Simulation summary

| Formula | Symmetry | Case | Theory | Remark | Result | experiment |
|---|---|---|---|---|---|---|
| cubic SrTiO3 | Pm-3m | - | GW (G0W0 from PBE) | - | calculated minimum direct band gap 3.676 eV | smallest direct gap = 3.75 eV (perovskite, ellipsometry) |
| InGa7Se5S3 | P3m1 | -4.5% biaxial strain in the (0001) plane, other dimensions held | r²SCAN+D3(BJ) | - | calculated minimum direct band gap 2.369 eV | - |
| Mg$_2$HgCdSe$_4$ | P3m1, #156 | - | HSE06 | - | calculated minimum direct band gap 1.530 eV; G$_H$ 16.46 GPa; isotropic Young's modulus in the Voigt–Reuss–Hill (VRH) scheme 44.47 GPa; elastic modulus C$_{11}$ 73.57 GPa; elastic modulus C$_{12}$ 41.79 GPa; elastic modulus C$_{13}$ 34.13 GPa | - |
| Be$_2$ZnCd$_5$S$_8$ | C2, #5 | on the lattice of Be2Mg5ZnS8 | r2SCAN | - | calculated minimum direct band gap 2.497 eV | - |
| SnTiPt2Se8 | P2/m | - | HSE06 | - | calculated minimum direct band gap 0.884 eV; directionally averaged hole effective mass (harmonic mean) 0.500 m0 | - |
| Sr4Ca2SnGeSe8 | C2/m | +2.4% shear strain between [001] and [010] | r2SCAN | - | calculated minimum direct band gap 1.970 eV | - |
| In$_4$GaN$_5$ | I4/m, #87 | +1.6% uniaxial strain along [100] | PBEsol | doubtful: the gap is so narrow that the bands may be crossed or inverted | calculated minimum direct band gap 0.914 eV | Ga0.2In0.8N (alloy, P63mc): band gap = 0.98 eV (film, 10 K, photoluminescence) |
| Mg$_2$Ta$_2$O$_7$ | C2/m, #12 | - | PBEsol | - | calculated minimum direct band gap 3.942 eV | - |
| C$_{18}$H$_4$F$_4$N$_4$Se$_4$ | P-1, #2 | - | Hartree-Fock | - | calculated minimum direct band gap 7.907 eV | - |
| Mg$_4$Se$_2$I$_3$Br | Cm, #8 | - | evGW0@r²SCAN | - | calculated minimum direct band gap 4.345 eV | - |
| C$_4$O$_2$Se$_4$ | P2$_1$/c, #14 | at 3 GPa | rVV10 | - | calculated minimum direct band gap 2.138 eV | - |
| Mg$_3$S$_2$Te | P-3m1, #164 | - | WC | doubtful: the gap is so narrow that the bands may be crossed or inverted | calculated minimum direct band gap 0.983 eV | - |